Task: estimate the MACE-MPA-0 (machine-learned potential) result for PtFeO3 (R-3, No. 148) (remark: not the ground state).
Answer: Voigt–Reuss–Hill shear modulus 45.19 GPa, E_Hill 124.5 GPa, ν_VRH 0.377, longitudinal sound speed in the polycrystalline material 5.166 km/s, transverse wave speed c_T in a polycrystalline solid 2.296 km/s and Debye temperature (elastic) 340.9 K

Task: estimate the LDA result for stannite-type ZnCu2GeSe4 (+2% biaxial strain in the (100) plane).
Answer: strain-induced change in total energy 4.347 meV/atom and average in-plane stress (tensile positive) 1.654 GPa

Q: What does vdW-DF-cx give for TiSrH4 (R-3m, No. 166)?
A: The near-Fermi-level density of states (DOS, window half-width ≈ 0.2 eV) is 0.359 states/eV per atom, the Voigt–Reuss–Hill shear modulus is 36.56 GPa, the E_Hill is 94.15 GPa, the elastic stiffness constant C11 is 107.0 GPa, the elastic stiffness constant C12 is 53.06 GPa and the elastic stiffness constant C13 is 44.44 GPa.

Task: estimate the SevenNet-0 (machine-learned potential) result for W3TaSe7Te (P3m1, No. 156) (remark: doubtful: it includes the strain energy of another functional's geometry).
Answer: ΔE_f -0.60 eV atom⁻¹

Task: estimate the MACE-MPA-0 (machine-learned potential) result for Al2Pb2O5 (Immm, No. 71).
Answer: bulk modulus K 34 GPa

Task: estimate the r2SCAN result for PbMgNaCs (Ama2, No. 40) (+1.5% uniaxial strain along [001], other dimensions held).
Answer: mean distance to the closest neighbouring atom 3.256 Å, smallest first-neighbour distance of lead 2.833 Å and longest Pb bond length in the first coordination shell 2.833 Å

Measurements on unstrained GeAsSe (Pnna) find a volume of 24.94 Å³/atom (diffraction).
Q: What does PET-MAD-S 1.6+D3(BJ) (machine-learned potential) give for GeAsSe (Pnna, No. 52) (+2.25% biaxial strain in the (001) plane)?
A: The volume is 26.2 A^3/atom.

Task: estimate the MACE-MPA-0 (machine-learned potential) result for Al6GaNAs6 (Cm, No. 8).
Answer: Voigt–Reuss–Hill shear modulus 31.31 GPa, E_Hill 82.63 GPa, ν_VRH 0.319, H_V (empirical estimate) 4.728 GPa, longitudinal sound speed in the polycrystalline material 5.515 km/s and transverse wave speed c_T in a polycrystalline solid 2.841 km/s

Task: estimate the MACE-MPA-0 (machine-learned potential) result for TlBa2PCl2 (P-6m2, No. 187) (-1.5% uniaxial strain along [1-100]).
Answer: volume 36.0 A^3/atom

Task: estimate the HSE06 result for Al4CO4 (Cmc21) (+2% biaxial strain in the (001) plane, other dimensions held) (remark: doubtful).
Answer: harmonic mean of the directional hole effective masses 7.497 m0

Task: estimate the r2SCAN result for Al4In2YTb (P4/mmm, No. 123).
Answer: lowest optical-branch frequency at the BZ center (negative for an imaginary mode) 86.18 cm⁻¹

Q: What does LDA give for Cu2SrGeSb2 (P-3m1, No. 164) (on the lattice of SrCu2SnSb2)?
A: The near-Fermi-level density of states (DOS, window half-width ≈ 0.2 eV) is 0.163 states/eV per atom.

Q: What does PBEsol give for Zn3SnS2Se2 (Cmm2, No. 35)?
A: The Voigt–Reuss–Hill shear modulus is 18.13 GPa, the E_Hill is 48.43 GPa, the ν_VRH is 0.336 and the longitudinal sound speed in the polycrystalline material is 3.855 km/s.

Task: estimate the r2SCAN result for Sc2In3Ga2N7 (I4mm).
Answer: volume 11.5 A^3/atom

Task: estimate the HSE06 result for BiAuAs (P2_13, No. 198).
Answer: bulk modulus K 85 GPa

Task: estimate the HSE06 result for HfTiZr2S8 (P-3m1, No. 164) (remark: doubtful: it includes the strain energy of another functional's geometry).
Answer: ΔE_f -1.63 eV atom⁻¹

Q: What does PET-OMat-S (machine-learned potential) give for Ga3Co2Mg2 (C2/m, No. 12) (+2% biaxial strain in the (001) plane, other dimensions held)?
A: The strain-induced change in total energy is 6.298 meV/atom and the average in-plane stress (tensile positive) is 2.997 GPa.

Task: estimate the LDA result for CoNi4Cu3 (P2/m) (+2% biaxial strain in the (001) plane).
Answer: magnetic moment per atom 0.38 μ_B/atom

Q: What does r2SCAN give for MgSrO4 (C2, No. 5)?
A: The effective mass of electrons is 1.48 m0.

As measured, unstrained Na4MgSi2Se6 (monoclinic, C2) has a band gap of 2.85 eV.
Q: What does PBEsol give for Na4MgSi2Se6 (C2) (-1% uniaxial strain along [100])?
A: The calculated band gap is 2.73 eV.

Task: estimate the TM result for Cu2SrSbF8 (P-1, No. 2).
Answer: maximum spin magnetic moment on a single atom 0.423 μB

Q: What does MACE-MPA-0 (machine-learned potential) give for Ga2IrTi5 (I4/mmm, No. 139) (remark: without LO-TO splitting)?
A: The highest-frequency Γ mode without LO–TO splitting is 236 cm⁻¹.

In the lab, Mg2GeO4 (Pnma) shows a bulk modulus of 124.6 GPa (powder, synchrotron XRD in a diamond-anvil cell).
Task: estimate the rigid-ion Morse (force field) result for Mg2GeO4 (P-3m1).
Answer: bulk modulus K 108 GPa

Task: estimate the PBEsol result for Fe2InO (I41/amd) (remark: not the ground state).
Answer: near-Fermi-level density of states (DOS, window half-width ≈ 0.2 eV) 1.113 states/eV per atom and maximum spin magnetic moment on a single atom 2.121 μB